Simulation summary

| compound | symmetry | system | functional | remark | result | lab value |
|---|---|---|---|---|---|---|
| 8H-SiC | - | - | DFT (r2SCAN) | - | atomic volume 10.3 A^3/atom | volume 10.34 Å³/atom (8-layer polytype, diffraction) |
| KLaZr₂O₆ | Pmma | (001) biaxial strain, ε = +1.5% | DFT (PBE) | - | cell parameter a 5.927 angstrom; cell parameter along the b axis 8.462 angstrom; unit-cell parameter c 5.779 angstrom; ρ 5.230 g/cm^3; average nearest-neighbour interatomic distance 2.197 angstrom; shortest O–neighbor distance in the first coordination shell 2.067 angstrom | - |
| SnGe₂CO₈ | Cmm2 | - | DFT (PBEsol) | doubtful | orientationally averaged effective hole mass (harmonic average) 2.465 m_0 | - |
| Tb₃Mn₆GeSi₂ | P6₃/mmc | - | DFT (PBE) | - | cell parameter a 5.335 angstrom; unit-cell parameter c 15.87 angstrom | - |
| CdI2-type SnSe₂ | - | - | MS2 | - | calculated energy band gap 0.62 eV | band gap 1.0 eV (CdI2 type (C6), indirect) |
| PtSSe | - | sheet | DFT (PBEsol) | - | N(E) within ~0.2 eV of EF 0.819 states/eV per atom | - |
| Ga5P3As2 | R3m | +2.4% biaxial strain in the (0001) plane | HSEsol | - | calculated energy band gap 1.28 eV | unstrained GaAs0.4P0.6 (alloy, F-43m): band gap 2.1 eV (300 K) |
| LaMnSi | P4/nmm | FM ordering | DFT (PBEsol) | - | N(E) within ~0.4 eV of EF 0.854 states/eV per atom; spin polarization near the Fermi level -46.44 %; maximum local spin moment 1.792 μB | LaMnSi (P4/nmm): ordered moment 3.27 μB (powder, for Mn, 1.4 K, neutron diffraction) |
| InGa₃As₄ | P3m1 | - | DFT (r2SCAN) | - | K0 67 GPa | - |
| Sr₂NiSi₂O₇ | P4̄2₁m | - | PBE+U | - | E_form -2.96 eV/atom | - |
| GeI₂ | P4₂/mnm | in the SnI₂ lattice | hybrid DFT (HSE06) | - | calculated Eg (direct) 2.171 eV | unstrained GeI2 (P-3m1): band gap 2.59 eV (optical measurement) |
| Mg₈Ni₄C | Fd3̄m | - | DFT (PBE) | - | magnetic moment 0.00 μB per atom | - |
| NbWS₄ | P6̄m2 | - | DFT (LDA) | - | atomic volume 17.6 A^3/atom | - |
| Hf₃Pt | P6₃/mmc | under 5 GPa | rSCAN | - | calculated energy band gap 0.00 eV | - |
| Ga₂AlBAs₄ | Pm | under 6 GPa | HSE06@PBE | - | calculated energy band gap 1.25 eV | - |
| wurtzite ZnTe | P6₃mc | - | DFT (PBEsol) | - | wavenumber of the lowest-lying optical phonon at the Brillouin zone centre (negative if imaginary) 39.11 1/cm | - |